| Compound | Space group | System | experimental value | Method | Remark | Result |
|---|---|---|---|---|---|---|
| monoclinic Ta$_{5}$Sc$_{5}$Ge$_{6}$ | No. 6 | V$_{Ta}^{0}$ (site 1 of 4), 32-atom simulation cell, with respect to the elemental phases | - | r²SCAN | - | formation energy 1.9 eV |
| Sn4S5TeSe2 | Cm | neutral S vacancy (site 4 of 4), 24-atom cell | - | PBEsol | - | average DOS within approximately ±0.4 eV of the Fermi level 0.174 states/eV per atom |
| HfC | - | thin film exposing the (001) face, ~12 Å thick, outermost Hf replaced by V | - | LDA | - | workfunction 4.8 eV |
| hexagonal InSc$_{2}$ | No. 194 | (11-20) surface, 5.0 Å slab | - | PBEsol | - | γ$_{surf}$ 1.2 J/m^2 |
| SrSi2 | P4132 | - | SrSi2 (I41/amd): formation enthalpy -120.9 kJ/mol (298 K, Knudsen effusion mass spectrometry and weight loss) | PBE | doubtful: it includes the strain energy of another functional's geometry | E$_{f}$ -0.4 eV per atom |
| wurtzite HgTe | - | (10-10) surface, 4.0 Å slab | HgTe (F-43m): electron affinity 5.5 eV | HSE03 | - | electron affinity (EA) 3.9 eV |
| monoclinic MoSSe | No. 8 | - | - | PBE+D3(BJ) | - | atomic volume 18 Å^3/atom |
| tetragonal WPbS$_{4}$ | No. 88 | - | - | PBEsol | - | atomic volume 25 Å^3/atom |
| Li2MgTl | Fm-3m | - | - | PET-MAD-S 1.6 (machine-learned potential) | - | E$_{f}$ -0.2 eV per atom |
| cubic Ta$_{3}$Sb | No. 223 | Sn$_{Sb}$, 1 of 8 replaced | - | r²SCAN | - | average DOS within approximately ±0.4 eV of the Fermi level 0.450 states/eV per atom |
| rhombohedral InGaSbBi | No. 160 | V$_{In}^{0}$, 28 atoms per supercell | - | PBEsol | - | average DOS within approximately ±0.4 eV of the Fermi level 0.307 states/eV per atom |
| trigonal Al$_{3}$Ni$_{2}$Co | No. 164 | (10-10) surface, 14.0 Å slab | - | MEAM (force field) | - | γ$_{surf}$ 1.6 J/m^2 |